First-principles data

| crystal | symmetry | case | functional | remark | magnetic moment [Bohr magnetons per atom] | expt. |
|---|---|---|---|---|---|---|
| hexagonal La2ScFeO6 | No. 187 | with the lattice vectors of La2ScAlO6 | HSE06 | - | 0.5 | - |
| orthorhombic Zr2Ti2CrN5 | No. 71 | +4.5% uniaxial strain parallel to [100] | rSCAN | - | 0.3 | - |
| monoclinic MnFePd3Co3 | No. 10 | - | PBEsol | - | 1.5 | - |
| orthorhombic Ba2LuMn4O8 | No. 65 | - | PBE+U | - | 1.2 | - |
| orthorhombic Mn2Ni2N | No. 65 | - | PBEsol | - | 1.2 | - |
| orthorhombic sodium iron trifluoride | No. 63 | ferromagnetic (010) planes stacked antiferromagnetically | r2SCAN | - | 0.0 | - |
| MnSe | R-3m | -1% biaxial strain in the (0001) plane | WC | - | 0.0 | - |
| 1T-ferrous chloride | - | 1T-type starting structure, octahedral coordination | LDA (VWN) | - | 1.3 | FeCl2 (R-3m): saturation moment per atom 1.467 μB (single crystal, in a saturating field, 4.2 K, saturation magnetisation above the metamagnetic transition) |
| CoFe | Cmmm | +1% uniaxial strain along [001], other dimensions held | PBE | - | 2.1 | unstrained Fe0.5Co0.5 (Pm-3m): saturation moment per atom 2.42 μB (magnetization) |
| rhombohedral SnHgTiTe4 | No. 160 | - | vdW-DF-C09 | - | 0.1 | - |
| Fe2AsI | - | free-standing 2D crystal, +1% in-plane uniaxial strain perpendicular to the shortest lattice vector, other dimensions fixed | rVV10 | - | 1.3 | - |
| cubic iron monosilicide | No. 225 | - | LDA | not the ground state | 0.0 | FeSi (phase not stated): saturation moment per atom 0.1 μB (5 K, disordered alloy, per Fe atom, magnetisation measurements) |
| Co3Fe | Pm-3m | - | PBE | - | 1.9 | - |
| cubic Mn3SnC | No. 221 | - | PBEsol | - | 0.7 | saturation moment per atom 0.234 μB (cubic antiperovskite, powder, 5 K, SQUID magnetization) |
| orthorhombic Sr2YNi3O7 | No. 25 | - | PBE+U | - | 0.0 | - |
| Ba2MnMoO6 | Fm-3m | - | HSE06 | - | 0.5 | - |
| monoclinic PtNi3 | No. 12 | +1% uniaxial strain parallel to [001] | r2SCAN | - | 0.7 | unstrained Ni0.75Pt0.25 (alloy): saturation moment per atom 0.44 μB |
| rhombohedral BiMn2SbO6 | No. 146 | ferromagnetic configuration | HSE06 | - | 0.8 | - |
| orthorhombic Ta3Cr3Ga2 | No. 25 | - | PBE | - | 0.0 | - |
| orthorhombic Co2NiCu | No. 25 | (001) biaxial strain, ε = -3.6% | PBEsol | - | 0.9 | - |
| monoclinic MnFeAs2O7 | No. 5 | - | r2SCAN | - | 0.0 | - |
| cubic ZnFe2Se4 | No. 227 | ferromagnetic (001) planes stacked antiferromagnetically | PBE | - | 0.0 | - |
| trigonal CoAg2Cu5 | No. 156 | - | LDA | - | 0.2 | - |
| rhombohedral MnNiTi2O6 | No. 146 | strained +3.38% in shear between [11-20] and [0001] | PBEsol | - | 0.3 | - |
| monoclinic MnZnS2 | No. 8 | - | PBEsol+U | - | 0.0 | - |
| rhombohedral CoZnO2 | No. 166 | - | PBEsol | - | 0.8 | - |
| TiFe5O8 | R-3m | - | PBE+U | - | 0.1 | - |
| monoclinic LiCr3O2F6 | No. 14 | - | PBE+U | - | 0.2 | - |
| Mn5Ir4Pd11B | P4/mmm | - | PBE | - | 0.9 | - |
| CoPd5I2 | - | sheet | PBE | - | 0.5 | - |
| Co2NF | R3m | - | LDA | - | 0.4 | - |
| CaMnBi2 | P4/nmm | +2.4% biaxial strain in the (100) plane | LDA | - | 0.0 | - |